DFT results

Calculations on Al₃SbAs₂ (space group P3m1) with DFT (PBE) yield a bulk modulus of 60 GPa.

With WC, we obtain for cobaltosic oxide (space group Fd3̄m) (remark: not the ground state) a largest spin moment on one atom of 2.210 μB. Experiment gives Co3O4 (Fd-3m) an ordered moment of 3.02 μB (normal spinel, for Co).